| formula | symmetry | method | heat of formation [eV atom⁻¹] | expt. |
|---|---|---|---|---|
| KNaV2O6 | C2, #5 | r2SCAN | -2.5 | - |
| W2Mn3B5 | Cmcm, #63 | r2SCAN | -0.4 | - |
| Rb2HfOF4 | C2/m, #12 | r2SCAN+rVV10 | -3.6 | - |
| Zr4CoSi | I422, #97 | r2SCAN | -0.5 | - |
| KLaTa2O7 | Amm2, #38 | r2SCAN | -3.2 | - |
| Rb2TlLuF6 | P-1, #2 | HSE06 | -3.2 | - |
| RbKCrO4 | P3m1, #156 | r2SCAN | -2.1 | - |
| Ba2HgPb | Fm-3m | r2SCAN | -0.7 | - |
| ZnFe3O2(PO4)2 | P21/m, #11 | r2SCAN+U | -2.1 | - |
| phosphorus oxynitride (PON) | R32, #155 | PBE | -1.0 | PON (alloy, I-42d): formation enthalpy -371.7 kJ/mol (298 K, high-temperature solution calorimetry in sodium molybdate melt) |
| Gd2AuBi4 | P-4m2, #115 | r2SCAN | -0.6 | - |
| CuTe2Cl | P21, #4 | r2SCAN+rVV10 | -0.4 | - |
| GeAsH4Cl3 | P1, #1 | r2SCAN+D4 | -0.4 | - |
| double half-Heusler Ti2FeNiSb2 | I-42d | r2SCAN | -0.6 | - |
| Li2CrVO4 | R-3m, #166 | r2SCAN+U | -2.4 | - |
| indium fluoride (InF3) | R-3c, #167 | r2SCAN | -2.8 | formation enthalpy -3.081 eV/atom |
| He2NiO2 | R-3m, #166 | r2SCAN+rVV10 | -0.5 | - |
| osmium dioxide (OsO2) | P42/mnm, #136 | PBEsol | -1.0 | formation enthalpy -295.8 kJ/mol (298.15 K, solid-electrolyte emf with DSC heat capacity) |
| LiLuS2 | R-3m, #166 | r2SCAN+rVV10 | -2.1 | - |
| potassium fluoride (KF) | Fm-3m, #225 | r2SCAN+rVV10 | -3.0 | formation enthalpy -562.6 kJ/mol (298 K) |
| Ca4Mn3SnO12 | P21/c, #14 | r2SCAN+U | -2.5 | - |
| Na2PtO2 | Immm, #71 | PBE | -1.1 | - |
| RbLaFe4As4 | P4/mmm, #123 | r2SCAN | -0.6 | - |
| NaCrH4 | P-421m, #113 | r2SCAN | -0.1 | - |